Computed values

Q: What does PW91 give for Cd2Sb2O7 (C2/m)?
A: The calculated band gap is 0.84 eV.

Task: estimate the DFT (PBE) result for Li3N (P6/mmm) (remark: doubtful).
Answer: static dielectric constant 11.0
Measurements on it find a static permittivity of 6 (along c, infrared reflectivity).